GGA-PBEsol run on Cu₄In₄Se₇S [Imm2], uniaxially strained by -2.4% along [010] finished: mean atomic volume = 23 Å^3/atom
HSE run on LiNbO3-type MgTiO3 [R3c], +2% biaxial strain in the (0001) plane finished: mean atomic volume = 10 Å^3/atom [experimental value: unstrained MgTiO3 (R-3): volume 10.25 Å³/atom (diffraction)]
r²SCAN run on TaTe₃Se [Ama2] finished: mean atomic volume = 28 Å^3/atom
PET-OMAD-S (machine-learned potential) run on Pb₄SnSTe₄ [I4/mmm], uniaxially strained by -0.8% along [001] finished: mean atomic volume = 31 Å^3/atom
MACE-MPA-0+D3(BJ) (machine-learned potential) run on Sr₃HfZrO₇ [I4mm] finished: mean atomic volume = 15 Å^3/atom
GGA-PBEsol run on GaAlNSb [Cm], Cm-type order, 58% pairs of dissimilar atoms finished: mean atomic volume = 18 Å^3/atom
GGA-PBEsol run on Ni₇Ir [P4/mmm] finished: mean atomic volume = 11 Å^3/atom
GGA-PBEsol run on corundum-type Mg₄Ta₂O₉ [P-3c1], +0.75% biaxial strain parallel to (0001) finished: mean atomic volume = 11 Å^3/atom [experimental value: unstrained Mg4Ta2O9 (P-3c1): volume 10.82 Å³/atom (diffraction)]